| formula | symmetry | case | measured | method | remark | result |
|---|---|---|---|---|---|---|
| cubic gallium mononitride | - | -0.8% uniaxial strain parallel to [110] | unstrained GaN (P63mc): volume 11.52 Å³/atom (diffraction) | GFN1-xTB (tight binding) | - | atomic volume 12.9 Å³ per atom |
| LaPt4CuGa2 | C2/m | +0.75% biaxial strain in the (001) plane | - | SevenNet-l3i5 (machine-learned potential) | - | atomic volume 17.7 Å³ per atom |
| Ta8Ru | #139 | (100) in-plane biaxial strain of -3% | - | PET-OMAD-S (machine-learned potential) | - | atomic volume 16.7 Å³ per atom |
| CrCu3 | #221 | - | - | HSE06 hybrid DFT | not the ground state | DOS near EF (about ±0.2 eV) 0.239 states/eV per atom; spin polarization ratio near the Fermi energy -33.52 %; largest single-site spin moment (m_max) 3.881 μ_B |
| Ir7Ni | #225 | - | - | DFT (PBEsol) | - | heat of formation 0.04 eV/atom |
| IrCu5 | P4/mmm | - | - | BEEF-vdW | - | heat of formation 0.08 eV/atom |
| CdZnSeTe | #160 | - | - | Stillinger-Weber (force field) | - | atomic volume 27.8 Å³ per atom |
| Cd3HgSeTe3 | #156 | - | - | Stillinger-Weber (force field) | - | bulk elastic modulus 45 GPa |